[PET-OMat-S (machine-learned potential)] RbCd₄P₂Bi (R3̄m): volume = 29.5 Å³/atom
[PET-OMat-S (machine-learned potential)] W3InO9 (P6mm): volume = 14.7 Å³/atom
[PET-MAD-S 1.6 (machine-learned potential)] Ga4Al3As7 (R3), at 4 GPa: volume = 21.7 Å³/atom
[MACE-MPA-0+D3(BJ) (machine-learned potential)] Ba₆HfTi₃O₁₄ (Amm2): volume = 14.7 Å³/atom
[PBEsol] In₂AsSb (P4̄m2): volume = 31.4 Å³/atom
[HSE06+D3(BJ)] C₁₆H₃₀Si₂ (P1̄), at 2 GPa: volume = 7.8 Å³/atom; vs measured: C16H30Si2 (P-1) at ambient pressure: volume = 9.78 Å³/atom (178 K, diffraction)
[r2SCAN+D3(BJ)] W₃TaS₂Se₄Te₂ (P3m1): volume = 21.3 Å³/atom
[HSE06] InGa₃BP₅ (R3m): volume = 19.6 Å³/atom
[PBEsol] Y₄Zn₄AlPb (P4/m), -0.8% biaxial strain in the (100) plane: volume = 21.5 Å³/atom
[MACE-MPA-0 (machine-learned potential)] HfRhPb (Pnma), -0.75% uniaxial strain along [100]: volume = 20.7 Å³/atom
[r²SCAN] L12 CrPd3 (Pm-3m), -0.8% biaxial strain in the (001) plane: volume = 14.7 Å³/atom
[PBEsol] MnNiS₂O₈ (P3̄m1): volume = 11.4 Å³/atom